Computed values

Calculations on CuPd2Mg (No. 123) with DFT-PBEsol yield a bulk modulus of 142 GPa.
With DFT (r2SCAN), we obtain for ordered TaSi0.75Ge0.25 (No. 12) a mean distance from the Ta site to its 12 nearest neighbours of 2.879 Å.
Calculations on Pd3Pt6ScY2 (No. 12) (under biaxial strain of +1.5% in the (010) plane, other dimensions fixed) with hybrid DFT (HSE06) yield a density of states within about 0.4 eV of the Fermi level of 0.471 states/eV per atom, an energy relative to the unstrained cell of 8.881 meV/atom and a mean in-plane stress, positive in tension of 5.540 GPa.
Experiment gives Si (Ia-3) a volume of 18.26 Å³/atom (diffraction). With DFT (LDA), we obtain for silicon-III a volume of 18 Å³/atom.
With DFT-PBEsol, we obtain for VW3NbC5 (No. 156) a lowest optical phonon at the zone centre (negative if imaginary) of 88.88 cm⁻¹, a resistivity from phonons at 300 K (in the basal plane) of 32.13 μΩ cm, a resistivity from phonons at 300 K (along c) of 162.4 μΩ cm, an electron-phonon coupling constant λ of 0.590 and an electrons' mean free path at 300 K of 4.155 nm.
With SG4, we obtain for SnPb3S4 (No. 166) a volume of 25 Å³/atom.
As measured, BiSBr (Pnma) has a smallest direct gap of 2.03 eV (film, photothermal deflection spectroscopy). With DFT (LDA), we obtain for BiSBr (bismuth sulfide bromide) (No. 186) a theoretical smallest direct gap of 1.576 eV.
When In0.5Ga0.5Sb (alloy, F-43m) is measured, the band gap is 0.43 eV. Calculations on ordered In0.5Ga0.5Sb (No. 8) with DFT (r2SCAN) (remark: doubtful: the gap is so narrow that the bands may be crossed or inverted) yield a theoretical band gap of 0.0 eV.
With r²SCAN+SOC, we obtain for AlCdMgCa3 (No. 139) a volume of 28 Å³/atom.
With r²SCAN+rVV10, we obtain for MnCs2F5 (No. 123) an energy of formation of -3.1 eV/atom.
With HSE12+SOC, we obtain for ScGe2SbSe4S (No. 8) a mean electron mass of 0.23 m_e.
With LDA (VWN), we obtain for ordered Mo0.5W1.5Ta (No. 10) a density of states within about 0.2 eV of the Fermi level of 0.476 states/eV per atom.
With DFT-PBEsol, we obtain for Mg2AlNO2 (Cmc21) (remark: without LO-TO splitting) a top optical phonon of 763 cm-1.
With DFT-PBEsol, we obtain for ordered CsBa0.25Sr0.75Bi (No. 121) ((001) biaxial strain, ε = -0.8%) a lowest optical phonon at the zone centre (negative if imaginary) of 26.25 cm⁻¹.
Calculations on CuCdSb2 (No. 38) with DFT-PBEsol yield a bulk modulus of 41 GPa.
Calculations on BiCo2Mn (No. 71) with HSE12s yield a net moment of 2.1 μB/atom.
Calculations on CaCdO2 (P3121) with DFT (r2SCAN) yield an energy of formation of -2.1 eV/atom.
With r²SCAN+D3(BJ), we obtain for AlZr6O (No. 148) an energy of formation of -0.9 eV/atom.
Calculations on Au2Pd3Hf (No. 65) with HSE12 yield a theoretical band gap of 0.0 eV.
With hybrid DFT (HSE06), we obtain for TaScN2 (No. 194) an energy of formation of -1.8 eV/atom.
With r²SCANh, we obtain for VCa5O6 (No. 12) ([010] axis strained uniaxially by -1%) (remark: not the ground state) a theoretical band gap of 2.4 eV.
With DFT-PBEsol, we obtain for Cd3Sn2S2Te3 (No. 166) a lowest optical phonon at the zone centre (negative if imaginary) of 35.37 cm⁻¹.
With DFT-PBEsol, we obtain for MgCaSrTe3 (No. 15) a hole mass (harmonic mean over directions) of 0.322 m_e, a shear modulus (Hill average) of 23.60 GPa, a Young's modulus (Hill average) of 59.28 GPa, a Poisson's ratio (Hill average) of 0.256 and a longitudinal speed of sound in a polycrystal of 3.885 km/s.
Calculations on NaSrAs (F-43m) with RPA@r²SCAN yield an energy of formation of -1.0 eV/atom.
With MACE-MPA-0 (machine-learned potential), we obtain for Cu3SrBaO5 (No. 38) ((001) biaxial strain, ε = -1%) an energy relative to the unstrained cell of 1.363 meV/atom and a mean in-plane stress, positive in tension of -1.518 GPa.
With DFT (LDA), we obtain for LuF3 (Pm-3m) (started as R-3c) (remark: doubtful: it includes the strain energy of another functional's geometry) an energy relative to the Pm-3m structure of -0.01 meV/atom.
Calculations on VMgO3 (No. 63) (-3% [001] uniaxial strain, lateral dimensions fixed) with HISS yield a net moment of 0.2 μB/atom.
Calculations on delta-SnAu with rev-vdW-DF2 yield a density of states within about 0.2 eV of the Fermi level of 0.341 states/eV per atom and a mean Fermi velocity of 11.39 10⁵ m/s.
With DFT-PBEsol, we obtain for tetragonal tungsten(VI) oxide (No. 130) ([110] axis strained uniaxially by +3%) (remark: without LO-TO splitting) a top optical phonon of 1049 cm-1.
Calculations on Ga3Al2AsSb4 (Imm2) (+1.5% uniaxial strain along [010], other dimensions held) with HSEsol yield a theoretical band gap of 0.8 eV.
Calculations on IrPb2O3 (No. 71) with DFT (r2SCAN) yield a density of states within about 0.2 eV of the Fermi level of 0.277 states/eV per atom.
With DFT (r2SCAN), we obtain for ZrHf5C (No. 8) a density of 11.61 g/cm³, a mean distance to the nearest neighbour of 2.261 Å, a lattice constant a of 5.636 Å, a lattice constant b of 9.693 Å, a lattice constant c of 5.212 Å and a β of the conventional cell of 90.18 °.